Calculated properties

Q: What does r2SCAN+rVV10 give for La4Sn3 [I-43d]?
A: The volume is 34 Å³ per atom.

Q: What does r2SCAN+rVV10 give for CrBr2Cl [C2/m]?
A: The volume is 25 Å³ per atom.

Q: What does r2SCAN+rVV10 give for La4InSb2 [I-42d]?
A: The volume is 33 Å³ per atom.

Task: estimate the DFT-r2SCAN result for SrCo2Ga3 [Cmcm].
Answer: volume 17 Å³ per atom

Task: estimate the DFT-r2SCAN result for SmNb2N4 [Cmcm].
Answer: volume 12 Å³ per atom

Task: estimate the r2SCAN+rVV10 result for Sc5Sb2 [Cmcm].
Answer: volume 23 Å³ per atom

Task: estimate the DFT-PBEsol result for Ni8Pd3As4 [Fm-3m].
Answer: volume 12 Å³ per atom

Experiment gives GdGa2 (P6/mmm) a volume of 21.30 Å³/atom (diffraction).
Q: What does DFT-r2SCAN give for GdGa2 [P6/mmm]?
A: The volume is 21 Å³ per atom.

Task: estimate the DFT-r2SCAN result for GdBiS3 [R3c].
Answer: volume 27 Å³ per atom

Task: estimate the r2SCAN+U+rVV10 result for CuGa2(SeO3)4 [P21/c].
Answer: volume 13 Å³ per atom

Q: What does r2SCAN+rVV10 give for ThWB4 [Cmmm]?
A: The volume is 11 Å³ per atom.

Task: estimate the DFT-r2SCAN result for NaPt3Si2 [Imm2].
Answer: volume 17 Å³ per atom

Q: What does r2SCAN+U give for Cs2Cu3NiF10 [C2/m]?
A: The volume is 16 Å³ per atom.

Q: What does DFT-r2SCAN give for Co4AlGe3 [R3]?
A: The volume is 12 Å³ per atom.

Q: What does r2SCAN+rVV10 give for Th2Co2In [Cmmm]?
A: The volume is 21 Å³ per atom.

Measurements on NaCuSe (P4/nmm) find a volume of 19.11 Å³/atom (diffraction).
Q: What does r2SCANh give for NaCuSe [P4/nmm]?
A: The volume is 19 Å³ per atom.

Experimentally, YAlSi (Cmcm) has a volume of 19.57 Å³/atom (diffraction).
Q: What does r2SCAN+rVV10 give for YAlSi [I4_1md] (spin polarisation off)?
A: The volume is 20 Å³ per atom.

Task: estimate the DFT-r2SCAN result for Ba3Pt2Zn [Pnma].
Answer: volume 31 Å³ per atom

Task: estimate the DFT-r2SCAN result for V4W3 [I4/mmm].
Answer: volume 14 Å³ per atom

Task: estimate the r2SCAN+U result for LiNiMnO4 [Imma].
Answer: volume 10 Å³ per atom

Q: What does r2SCAN+rVV10 give for Sc4GeS3 [I4/mmm]?
A: The volume is 18 Å³ per atom.

Task: estimate the DFT-r2SCAN result for TaFeGe [P-62m].
Answer: volume 14 Å³ per atom

Q: What does DFT-HSE06 give for Zn(N3)2 [C2]?
A: The volume is 15 Å³ per atom.

Q: What does r2SCANh give for Ag40ScSb7S32 [Cm]?
A: The volume is 21 Å³ per atom.